compound; symmetry; case; theory; result; experiment
Hf4N; Pm-3m; -0.75% uniaxial strain along [001]; HSE03; calculated band gap 0.00 eV; -
InGa3Te2Se2; R3m; -0.5% biaxial strain in the (0001) plane; r2SCAN+D3(BJ); "energy relative to the unstrained cell 0.421 meV/atom; mean in-plane stress, positive in tension -0.483 GPa"; -
monoclinic Hf2IClBr4; Pm; -; rev-vdW-DF2; density of states within about 0.2 eV of the Fermi level 0.429 states/eV per atom; -
SrHfO3; R-3; +1% biaxial strain in the (0001) plane; r2SCAN meta-GGA; static dielectric constant 12.9; unstrained SrHfO3 (orthorhombic perovskite, Pnma): static permittivity = 26.2 (300 K, parallel-plate capacitance)